DFT results

Q: What does PBE+D3(BJ) give for Ta2PdS6 (space group C2/m) (+1.5% uniaxial strain along [010])?
A: The density of states within about 0.2 eV of the Fermi energy is 0.117 states/eV per atom, the total energy per atom referenced to zero strain is 2.179 meV per atom and the axial stress under uniaxial loading (tensile positive) is 2.604 GPa.

Task: estimate the revTPSS result for Sn3Ge5C2 (space group Imm2) (+3% biaxial strain in the (001) plane) (remark: doubtful: the k-mesh, or the interpolation on it, may be too coarse).
Answer: density of states within about 0.2 eV of the Fermi energy 0.198 states/eV per atom

Task: estimate the DFT-PBEsol result for NaTiNBr (space group R3m) (ε_biax = +1.5% in the (0001) plane).
Answer: mean Fermi speed 1.519 10⁵ m/s, maximum atom-resolved spin moment 0.688 μB, total energy per atom referenced to zero strain 4.054 meV per atom and avg. in-plane stress (+ = tension) 3.077 GPa

Q: What does MEAM (force field) give for B2 PtAl (ε_biax = +1.5% in the (001) plane)?
A: The atomic volume is 14.1 A^3/atom.

Q: What does DFT (r2SCAN) give for Ge3P4 (space group P31c)?
A: The formation enthalpy is 0.15 eV per atom.

Task: estimate the DFT-PBEsol result for β-brass (CuZn) (space group Pm-3m).
Answer: bulk modulus B_0 142 GPa
As measured, it has a bulk modulus of 116.2 GPa (from measured elastic constants).

Q: What does r2SCAN+rVV10 give for ZrPtSe4 (zirconium platinum selenide) (space group C2/m)?
A: The formation enthalpy is -0.91 eV per atom.

Task: estimate the DFT-PBE result for platinum dialuminide (space group I4/mmm) ((001) in-plane biaxial strain of -3%, no out-of-plane cell relaxation) (remark: without LO-TO splitting).
Answer: ω_max(Γ) 441 cm^-1